DFT results

r²SCAN run on beta-CoGa finished: electron-phonon resistivity at 300 K = 6.6 uOhm cm
GGA-PBEsol run on Ti2AlN [P63/mmc] finished: electron-phonon resistivity at 300 K = 18.1 uOhm cm; vs experiment: resistivity 35.002 μΩ cm (MAX phase, polycrystal, conductivity of a pellet)
r²SCAN run on fluorite-type PtAl2 [Fm-3m] finished: electron-phonon resistivity at 300 K = 6.9 uOhm cm
GGA-PBEsol run on C54 TiSi2 [Fddd], under biaxial strain of +2% in the (001) plane finished: electron-phonon resistivity at 300 K = 12.6 uOhm cm; vs experiment: unstrained TiSi2 (C54, Fddd): resistivity 18 μΩ cm
GGA-PBEsol run on C1 N2 Nb1 Ta2 [Amm2] finished: electron-phonon resistivity at 300 K = 21.9 uOhm cm
GGA-PBEsol run on C1 N1 Ti2 [P-6m2] finished: electron-phonon resistivity at 300 K = 18.1 uOhm cm
r²SCAN run on antiperovskite Sc3InB [Pm-3m] finished: electron-phonon resistivity at 300 K = 85.3 uOhm cm
GGA-PBEsol run on C15 ZrMo2 [Fd-3m], at 10 GPa finished: electron-phonon resistivity at 300 K = 11.6 uOhm cm
GGA-PBEsol run on SrSi [Cmcm] finished: electron-phonon resistivity at 300 K = 38.4 uOhm cm
GGA-PBEsol run on TiTaCu2 [Pmmm] finished: electron-phonon resistivity at 300 K = 20.8 uOhm cm
GGA-PBEsol run on AlB2-type NbB2, external pressure of 4 GPa finished: electron-phonon resistivity at 300 K = 8.0 uOhm cm; vs experiment: NbB2 (P6/mmm) at ambient pressure: resistivity 12 μΩ cm (293 K)
r²SCAN run on hcp Cd, [0001] axis strained by +1.6%, remaining dimensions unchanged finished: electron-phonon resistivity at 300 K = 18.6 uOhm cm; vs experiment: unstrained Cd (P63/mmc): resistivity 6.8 μΩ cm (polycrystal, 273 K, handbook value)